Simulation summary

BiSbSn$_{2}$O$_{7}$ (space group Imma, orthorhombic) / PBE0@PBE / theoretical energy band gap: 3.72 eV
O3-CoLiO2 / DFT-HSE06 / theoretical energy band gap: 4.26 eV
TaWGe$_{2}$Si$_{2}$, thin film exposing the (100) face, around 8 Å in thickness, indices relative to the ordered structure's axes, outermost Ge exchanged for Pt / DFT-r2SCAN / theoretical energy band gap: 0.00 eV
ordered Cs$_{0.2}$K$_{0.8}$ (space group C2/m, monoclinic) / DFT-r2SCAN / theoretical energy band gap: 0.00 eV
In$_{2}$AlAs$_{2}$Sb (space group P3m1, trigonal), (11-20) face, t$_{film}$ = 6.5 Å / DFT-HSE06 / theoretical energy band gap: 0.82 eV
TaTe2 (space group P63mc), sheet, 1 layer / PBE+D3(BJ) / theoretical energy band gap: 0.00 eV [experiment: bulk TaTe2 (C2/m): band gap = 0 eV (metallic, no gap)]
Cr$_{2}$ReMoO$_{12}$ (space group Pm, monoclinic) / DFT-PBEsol / theoretical energy band gap: 0.00 eV
rock-salt NaF (space group Fm-3m, cubic) / DFT-HSE06 / theoretical energy band gap: 8.25 eV [experiment: band gap = 11.5 eV (approximate)]
PbSi2C3 (space group Imm2), (100) surface, 9.8 Å film / DFT-HSE06 / theoretical energy band gap: 0.96 eV
Hf2ZrC3 (space group Immm), (001) surface, 9.8 Å film / DFT-r2SCAN / theoretical energy band gap: 0.00 eV
ordered In$_{0.25}$Al$_{0.75}$As$_{0.5}$P$_{0.5}$ (space group C2, monoclinic) / HSE06@PBE / theoretical energy band gap: 2.21 eV
monoclinic InSe, nanosheet, 4 layers thick / PBE0@PBE / theoretical energy band gap: 2.46 eV [experiment: InSe (gamma, layered, R3m): optical gap = 1.55 eV (few layers, 4 layers, 300 K, photoluminescence)]